First-principles data

HSE06 predicts that samarium selenite (Sm2(SeO3)3) (space group P-1, no. 2) (remark: 4f levels left out) has a calculated min. direct gap of 5.32 eV and a calculated band gap with SOC of 5.26 eV.

HSE06 gives InGa2AlO6 (space group C2/c) a calculated min. direct gap of 3.86 eV and a calculated band gap with SOC of 3.82 eV.

HSE06 predicts that Bi4O7 (space group P-1, no. 2) has a calculated min. direct gap of 2.54 eV, a D_calc of 9.12 g cm⁻³ and an E_compound − E_competing phases of 4 meV per atom. When Bi4O7 (P-1) is measured, the band gap is 1.82 eV (powder, UV-vis diffuse reflectance).

HSEsol predicts that MgCd2Se2S (space group Cmc21, no. 36) has a calculated min. direct gap of 2.36 eV, a calculated band gap with SOC of 2.26 eV, a D_calc of 4.67 g cm⁻³ and an E_compound − E_competing phases of 44 meV per atom.

HSE06 predicts that ScIn2S4 (space group C2/m, no. 12) has a calculated min. direct gap of 2.69 eV.

HSE06 predicts that AgGaTeS (space group Cc, no. 9) has a calculated min. direct gap of 1.63 eV and a calculated band gap with SOC of 1.56 eV.

HSE06 gives LaZn2PN4 (space group I-42m, no. 121) a calculated min. direct gap of 3.75 eV.

HSE06 predicts that BaSiN2 (space group Cmce, no. 64) has a calculated min. direct gap of 4.30 eV, a D_calc of 5.30 g cm⁻³ and an E_compound − E_competing phases of -130 meV per atom. Experiment gives it a band gap of 4.1 eV (powder, diffuse reflectance).

HSE06 predicts that PrSbO4 (space group P21/c, no. 14) (remark: 4f levels left out) has a calculated min. direct gap of 4.16 eV.

r2SCAN gives MgSb4O8 (space group P1, no. 1) a calculated min. direct gap of 3.08 eV.

HSE06 predicts that thiogallate-type cadmium aluminum selenide has a calculated min. direct gap of 3.14 eV. In the lab, it shows a band gap of 3.08 eV (13 K, optical energy gap).

HSE06 predicts that Na2SrI4 (space group Cmmm) has a calculated min. direct gap of 4.73 eV and a calculated band gap with SOC of 4.39 eV.

HSE06 gives spinel zinc indate a calculated min. direct gap of 2.97 eV and a calculated band gap with SOC of 2.95 eV.

HSE06+D3 gives CuInSnS3 (space group Cmc21, no. 36) a calculated min. direct gap of 1.56 eV, a calculated band gap with SOC of 1.43 eV, a D_calc of 5.24 g cm⁻³ and an E_compound − E_competing phases of 83 meV per atom.

HSE06 gives Ca3MoO6 (space group P21/c, no. 14) a calculated min. direct gap of 4.00 eV.

r²SCANh predicts that Bi2SiO5 (space group Cmc21) has a calculated min. direct gap of 4.04 eV, a D_calc of 7.87 g cm⁻³ and an E_compound − E_competing phases of 14 meV per atom.